First-principles data

GGA-PBEsol predicts that Ga2NP in P3m1 has a volume of 15.5 Å^3/atom. PET-MAD-S 1.6 (machine-learned potential) gives tetragonal CdAlS$_2$F in P4/mmm, tetragonal a bulk modulus of 103 GPa. r2SCAN+rVV10 gives LaCrGe3 in P63/mmc (-3% biaxial strain in the (0001) plane) a magnetization M of 0.38 μB per atom. In experiments on unstrained LaCrGe3 (hexagonal, P63/mmc), the saturation moment per atom is 0.25 μB. GGA-PBE gives shandite Co$_3$Sn$_2$S$_2$ ((0001) in-plane biaxial strain of -1%) a unit cell dimension a of 5.334 Å, a unit-cell parameter c of 13.24 Å, a mass per unit volume of 7.300 g/cm^3, an average nearest-neighbor distance of 2.312 Å, a shortest bond length from Sn to its first coordination sphere of 2.667 Å and a longest Sn–neighbour distance in the first coordination sphere of 2.893 Å. In experiments on unstrained Co3Sn2S2 (rhombohedral, R-3m), the density is 7.25 g/cm³ (298 K, calculated from X-ray cell). In experiments on unstrained Co3Sn2S2 (shandite, R-3m), a = 5.369, c = 13.179 Å (hexagonal setting, powder XRD). AM05 predicts that cubic intermetallic Mo$_2$Co in Fm-3m, cubic (under 4.5 GPa) has a volume of 14.8 Å^3/atom. PET-MAD-S 1.6 (machine-learned potential) gives rhombohedral Al$_4$C$_2$Sn in R3m, rhombohedral (remark: without LO-TO splitting) a maximum zone-center phonon frequency (no LO-TO splitting) of 820 1/cm. SevenNet-0 (machine-learned potential) predicts that cubic barium thallium rhenium oxide Ba$_2$TlReO$_6$ in Fm-3m, cubic has a C$_{11}$ of 124.1 GPa, a C$_{12}$ of 27.09 GPa and a C$_{44}$ of -13.74 GPa. GGA-PBEsol gives trigonal ordered Cs$_{0.5}$K$_{0.5}$Br in P-3m1, trigonal a softest optical mode frequency at q = 0 (negative if unstable) of 53.39 1/cm and a relative permittivity ε$_r$ (electronic contribution, averaged over directions) of 2.667. r2SCAN meta-GGA predicts that rhombohedral hafnium tungsten carbide HfWC$_2$ in R-3m, rhombohedral ((11-20) in-plane biaxial strain of +2.4%) has a DOS near E$_F$ (about ±0.2 eV) of 0.268 states/eV per atom, an average Fermi velocity of 6.220 10⁵ m/s and an average in-plane stress (σ$_{xx}$ + σ$_{yy}$)/2 (tensile > 0) of 14.88 GPa. vdW-DF2 predicts that PtSbTe3 in R-3m has a DOS near E$_F$ (about ±0.2 eV) of 0.530 states/eV per atom. GGA-PBE predicts that Y2Co3Al9 in Cmcm has a magnetization M of 0.00 μB per atom. GGA-PBEsol predicts that rhombohedral indium gallium aluminum antimonide InGa$_2$AlSb$_4$ in R3m, rhombohedral (ε = -3% along [11-20], all other strain components zero) has an average nearest-neighbor distance of 2.651 Å, a shortest bond length from Ga to its first coordination sphere of 2.633 Å and a longest Ga–neighbour distance in the first coordination sphere of 2.664 Å. DFT-LDA predicts that Ge7Sn in P3m1 (+3% biaxial strain in the (0001) plane) has a volume of 24.7 Å^3/atom. GGA-PBE gives orthorhombic dicobalt germanide (Co$_2$Ge) in Pnma, orthorhombic ((010) in-plane biaxial strain of +1%) a magnetization M of 0.30 μB per atom. PET-OMAD-S (machine-learned potential) predicts that orthorhombic hafnium titanium nitride HfTiN in Cmmm, orthorhombic (-1% [010] uniaxial strain) has a volume of 13.5 Å^3/atom. GGA-PBEsol gives SrHfO3 in Pnma a volume of 13.4 Å^3/atom. PBEsol+D3 gives orthorhombic boron thiophosphate (BPS$_4$) in I222, orthorhombic (remark: doubtful: it includes the strain energy of another functional's geometry) a formation energy of -0.38 eV/atom. GGA-PBEsol predicts that tetragonal ordered ZnSe$_{0.5}$S$_{0.5}$ in P-4m2, tetragonal ((001) in-plane biaxial strain of -1%) has a strain perpendicular to the (001) plane of 1.189 %. PET-MAD-S 1.6 (machine-learned potential) predicts that tetragonal lithium tin tungsten sulfide Li$_6$SnWS$_8$ in P-42m, tetragonal has a C$_{44}$ of 1.28 GPa. HSE06 hybrid DFT gives tetragonal ordered Cd$_{0.5}$Zn$_{0.5}$Se in P-4m2, tetragonal a calculated E$_g$^dir of 2.037 eV. When Cd0.5Zn0.5Se (alloy, F-43m) is measured, the band gap is 2.1 eV (experimental value quoted from Adachi's 2009 compilation). SCC-DFTB (tight binding) gives hexagonal diamond Si in P63/mmc (-1.5% biaxial strain in the (0001) plane) (remark: without LO-TO splitting) a maximum zone-center phonon frequency (no LO-TO splitting) of 515 1/cm. When unstrained Si (4-layer polytype, P63/mmc) is measured, the highest zone-centre phonon is 516 cm⁻¹ (powder, Raman at room temperature). PET-MAD-S 1.6 (machine-learned potential) gives Ti6IrAu in Pm-3 a formation energy of -0.52 eV/atom. GGA-PBE predicts that a two-dimensional crystal of GeBiInTe$_4$ (uniaxial Δa/a$_0$ = +2.4% at fixed transverse dimensions, with a the shortest lattice vector) has a strain energy per atom of 1.790 meV per atom and an in-plane uniaxial stress (+ tensile, − compressive) of 1.104 N/m. r2SCAN meta-GGA predicts that pyrochlore cadmium osmate (-3% [111] uniaxial strain) has a DOS near E$_F$ (about ±0.4 eV) of 0.544 states/eV per atom, a strain energy per atom of 8.905 meV per atom and a uniaxial stress (tension positive) of -7.610 GPa.